r²SCAN gives gold at the magnesium position (site 1 of 2) in CaMg3H8 [Immm] (1 in 6) a ΔE_sub of 3.0 eV. HSE06@PBE gives an ordered Si0.5Ge0.5(0001) slab [P-6m2] (6.5 Å film, hydrogen-capped) a calculated minimum direct energy gap of 1.916 eV. PBE0@PBE gives an InAl2GaAs3Sb(010) slab [Cm] (10.4 Å film) a calculated minimum direct energy gap of 2.309 eV. rev-vdW-DF2 predicts that 2H-silicon carbide has a calculated minimum direct energy gap of 4.095 eV. As measured, SiC (cubic, F-43m) has a smallest direct gap of 6.0 eV (300 K). rSCAN predicts that GeFe2O4 [Fd-3m] has a near-Fermi-level density of states (DOS, window half-width ≈ 0.4 eV) of 0.397 states/eV per atom, a spin polarization near the Fermi level of -98.65 % and a largest local magnetic moment (spin contribution) of 3.631 Bohr magnetons. Measurements on it find an ordered moment of 4.05 μB (for Fe, the largest amplitude of a modulated moment, at 1.8 K, by neutron diffraction, on a powder). PBE predicts that an In2NP(11-20) slab [P3m1] (7.6 Å film) has a CBM depth below vacuum of 4.4 eV. PBEsol+D3(BJ) gives the (010) surface of Si2CGe [Cm] (5.1 Å film) a work function Φ of 5.0 eV. PBE predicts that neutral zirconium on the titanium site (site 1 of 2) in HfZrTi2O8 [Pm] (24-atom cell, from the pure elements) (remark: doubtful: it includes the strain energy of another functional's geometry) has an energy of formation of -0.7 eV.